First-principles data

| formula | symmetry | system | lab value | method | remark | result |
|---|---|---|---|---|---|---|
| L12 MnNi₃ | Pm3̄m | - | ordered moment 3.2 μB (for Mn, ordered alloy) | SCAN | - | density of states within about 0.2 eV of the Fermi level 0.452 states/eV per atom; spin polarisation near the Fermi level -22.72 %; largest spin moment on one atom 3.600 μB |
| GaTe | - | isolated sheet | - | PW91 | - | electron affinity 3.92 eV |
| GePb3 | P-4m2 | - | - | PET-MAD-S 1.6 (machine-learned potential) | - | shear modulus (Hill average) 14.36 GPa; Young's modulus (Hill average) 38.21 GPa; elastic constant C11 57.76 GPa; elastic constant C12 23.79 GPa; elastic constant C13 30.81 GPa; elastic constant C33 50.69 GPa |
| AlTi | P4/nmm | - | - | MEAM (force field) | without LO-TO splitting | highest zone-center phonon frequency 357 cm⁻¹ |
| Rh | Fm-3m | - | C44 184 GPa (fcc, 300 K) | DFT (r2SCAN) | - | elastic constant C44 199.3 GPa |
| LaNaO₆TiZr | P2/m | - | - | hybrid DFT (HSE06) | - | calculated band gap 3.43 eV |
| MoN₂Nb | P3̄m1 | P3̄m1 ordered phase, 62% dissimilar pairs | - | DFT-PBE | - | density 8.604 g/cm³; mean distance to the nearest neighbour 2.200 Å; lattice constant a 5.796 Å; lattice constant c 5.754 Å |
| CuAu-ordered AlAs₂Ga | - | +2% (001) biaxial strain | - | DFT-PBEsol | without LO-TO splitting | highest zone-center phonon frequency 355 cm⁻¹ |
| AlCu | R3̄m | - | AlCu (C2/m): volume 14.03 Å³/atom (diffraction) | PET-MAD-S 1.6 (machine-learned potential) | - | volume 13.4 Å³ per atom |
| HfZrTiSe6 | - | sheet, +1.5% biaxial strain in its plane | - | RPBE | - | electron affinity 5.18 eV |
| AlGa₃N₄ | Pmc2₁ | uniaxial strain ε = +3% along [100] | Al0.25Ga0.75N (alloy): optical gap 4.2 eV (film, nanostructure, 10 K, approximate absorption edge, waveguide layer in GaN quantum dot heterostructure, photoluminescence excitation) | HSE06@PBE | - | calculated band gap 3.34 eV |
| Sn3Si2 | Cm | -1% biaxial strain in the (001) plane | - | DFT (r2SCAN) | - | longest distance from Sn to its first shell of neighbours 2.834 Å; strain normal to the (001) plane 0.678 % |